{"compound": "rhombohedral Y2O3 (yttrium oxide)", "space_group": "R-3c", "system": "-2.4% equibiaxial strain in (11-20)", "method": "DFT-PBE", "E_strain [meV per atom]": 12.27, "⟨σ∥⟩ (tension positive) [GPa]": -5.516}
{"compound": "La2YLuO6", "space_group": "P3m1", "method": "DFT-r2SCAN", "theoretical band gap [eV]": 3.86}
{"compound": "trigonal BrNNi2", "space_group": "P3m1", "method": "DFT-r2SCAN", "DOS near EF (about ±0.2 eV) [states/eV per atom]": 0.894}
{"compound": "hexagonal gallium telluride", "space_group": "P6_3/mmc", "method": "rev-vdW-DF2", "V/N [A^3/atom]": 30.8, "measured": "GaTe (C2/m): volume = 29.94 Å³/atom (diffraction)"}
{"compound": "monoclinic Ir3SeTe5", "space_group": "Cm", "system": "-1.6% equibiaxial strain in (010)", "method": "PET-MAD-S 1.6 (machine-learned potential)", "V/N [A^3/atom]": 23.1}
{"compound": "orthorhombic Cd3STe5Zn3", "space_group": "Pmmm", "method": "MACE-MPA-0 (machine-learned potential)", "V/N [A^3/atom]": 25.4}
{"compound": "tetragonal Fe2MnNi2", "space_group": "P4/mmm", "system": "uniaxial [001] strain of -1.5%", "method": "PET-OMat-S (machine-learned potential)", "V/N [A^3/atom]": 11.2}
{"compound": "Hf3SiO8", "space_group": "C2/m", "system": "+1% biaxial strain in the (010) plane", "method": "MACE-MPA-0 (machine-learned potential)", "V/N [A^3/atom]": 11.6}
{"compound": "wurtzite BeTe", "space_group": "P63mc", "method": "DFT-r2SCAN", "single-crystal elastic constant C33 [GPa]": 140.4, "single-crystal elastic constant C44 [GPa]": 35.06}
{"compound": "trigonal Ge2SiSn", "space_group": "P3m1", "system": "uniaxial [1-100] strain of +2.4%", "method": "PET-MAD-S 1.6 (machine-learned potential)", "V/N [A^3/atom]": 25.4}
{"compound": "ScGaO3", "space_group": "P63/mmc", "system": "+2% uniaxial strain along [0001]", "method": "B3LYP", "theoretical minimum direct energy gap [eV]": 4.987}
{"compound": "cubic AgGa", "space_group": "Pm-3m", "method": "DFT-PBEsol", "DOS near EF (about ±0.2 eV) [states/eV per atom]": 0.358, "⟨vF⟩ [10⁵ m/s]": 11.57, "single-crystal elastic constant C11 [GPa]": 72.97, "single-crystal elastic constant C12 [GPa]": 89.98, "single-crystal elastic constant C44 [GPa]": 4.89}
{"compound": "rhombohedral N8Si3Zr3", "space_group": "R3", "system": "uniaxial [0001] strain of -0.8%", "method": "HSE06@PBE", "theoretical band gap [eV]": 3.79}
{"compound": "PdNiGe", "space_group": "P3m1", "method": "DFT-PBEsol", "remark": "doubtful: it relaxed to a cell whose proportions differ from the given one's by over 8%", "DOS near EF (about ±0.2 eV) [states/eV per atom]": 0.564}
{"compound": "monoclinic WAs2 (tungsten diarsenide)", "space_group": "C2/m", "method": "AM05", "theoretical band gap [eV]": 0.00}
{"compound": "orthorhombic MnNi2Zn", "space_group": "Pmmm", "method": "DFT-PBE", "total magnetic moment per atom [Bohr magnetons per atom]": 1.08}